Computed values

## tetragonal SrTiO3 (space group No. 140)
r²SCAN results
calculated band gap: 2.27 eV
measured: band gap = 3.26 eV (perovskite, single crystal, 3 K, optical absorption)

## Ge1 Ni1, thin (001)-oriented layer, approximately 12 Å thick, with Si on the outermost Ge sites
r²SCAN results
calculated band gap: 0.00 eV

## Al2 C2 Ti1 V3 (space group No. 156)
r²SCAN results
calculated band gap: 0.00 eV

## Br1 O3 Rb1 (space group No. 160)
HSE06@PBE results
calculated band gap: 5.36 eV

## Al2 In1 Sb3 (space group No. 156), (11-20)-oriented surface, t_film = 8.9 Å
HSE06@PBE results
calculated band gap: 1.36 eV

## CuSe2 (space group Pnnm), (010) surface, 12.5 Å film
PBE results
calculated band gap: 0.00 eV
measured: bulk CuSe2 (phase not stated): band gap = 0 eV (a metal, no gap)

## Mg1 S3 Zn2 (space group No. 9)
PBE0@PBE results
calculated band gap: 4.62 eV

## MgZn4O5 (space group Cm)
HSE06@PBE results
calculated band gap: 2.90 eV
measured: Zn0.8Mg0.2O (alloy, wurtzite, P63mc): optical gap = 3.75 eV (film, 300 K, nominal composition, Mg fraction 0.1725 by EDX, Tauc plot of absorption)

## Cu2 Hf1 P2 (space group No. 164), (0001)-oriented surface, t_film = 6.1 Å
r²SCAN results
calculated band gap: 0.00 eV

## Pt2SSe2Te (space group Cm)
r²SCAN results
calculated band gap: 0.00 eV

## AlInSb2 (space group P-4m2)
revPBE+D3(BJ) results
calculated band gap: 0.31 eV

## Li1 P1 Zn1, thin (110)-oriented layer, approximately 8 Å thick, with Hg on the outermost Li sites
PBEsol results
calculated band gap: 0.00 eV